Calculated properties

Within DFT (LDA), ZnTe (space group P6_422) (under biaxial strain of +1.5% in the (0001) plane) is found to have a mean atomic volume of 25 Å³/atom. Measurements on unstrained ZnTe (F-43m) find a volume of 28.22 Å³/atom (diffraction).
SnPb4Ge5 (space group I-4m2) was studied in SevenNet-0 (machine-learned potential), where its mean atomic volume equals 33 Å³/atom.
Within PET-OMat-S (machine-learned potential), ZnSnCTe (space group I2_12_12_1) is found to have a mean atomic volume of 22 Å³/atom.
CdZnSSe (space group P3m1) was studied in RPBE, where its mean atomic volume equals 26 Å³/atom.
Within DFT-r2SCAN, huntite-type LaFe3B4O12 (remark: not the ground state) is found to have a mean atomic volume of 10 Å³/atom. Measurements on it find a volume of 10.09 Å³/atom (diffraction).
Within PET-OMAD-S+D3(BJ) (machine-learned potential), Al2NP (space group P3m1) (at a pressure of 10 GPa) is found to have a mean atomic volume of 14 Å³/atom.
10H-SiC (space group P3m1) (+3.6% uniaxial strain parallel to [1-100]) was studied in Tersoff (force field), where its mean atomic volume equals 11 Å³/atom. When unstrained SiC (P3m1) is measured, the volume is 10.34 Å³/atom (diffraction).
Within PET-OMat-S+D3(BJ) (machine-learned potential), 1T-SnSe2 (+1.5% uniaxial strain parallel to [11-20]) is found to have a mean atomic volume of 25 Å³/atom. When unstrained SnSe2 (P-3m1) is measured, the volume is 25.64 Å³/atom (diffraction).